We ran DFT (PBE) on cubic gallium arsenide and found that its calculated band gap is 0.18 eV. Measurements on GaAs (F-43m) find a band gap of 1.42 eV (298 K, direct). We ran Tersoff (force field) on ZnO (F-43m) (+2% biaxial strain in the (111) plane) and found that its volume is 12.0 Å^3/atom. Experimentally, unstrained ZnO (P63mc) has a volume of 11.90 Å³/atom (298 K, diffraction). When Cu3In5Sn3Sb (Amm2) is calculated with DFT (LDA), the volume is 22.7 Å^3/atom. We ran DFT (PBE) on a nanosheet of ordered GeS0.25Se0.25Te0.5 and found that its electron affinity is 3.64 eV. When YAlB2N4 (P3m1) is calculated with MACE-MPA-0 (machine-learned potential) (remark: doubtful: it includes the strain energy of another functional's geometry), the formation energy is -0.28 eV/atom. When L10 PdMn (P4/mmm) is calculated with SevenNet-0 (machine-learned potential) (remark: not the ground state), the elastic tensor component C44 is 70.76 GPa, the Voigt-Reuss-Hill Poisson ratio ν_VRH is 0.420, the isotropic aggregate VP is 4.300 km s⁻¹, the vt (polycrystal) is 1.594 km s⁻¹ and the Debye temperature from elastic wave velocities is 217.0 K. When spinel AlV2O4 (Fd-3m) (relaxed from Fd-3m) is calculated with r2SCAN+rVV10, the electronic DOS in a window of about ±0.4 eV centered on the Fermi energy is 0.430 states/eV per atom, the spin polarisation in the vicinity of the Fermi level is 99.28 % and the largest local magnetic moment (spin contribution) is 2.243 μ_B. We ran DFT (PBEsol) on aluminum tantalate (Cmc2_1) (at 6 GPa) (remark: doubtful) and found that its hole effective mass (harmonic mean over directions) is 1.167 m_e.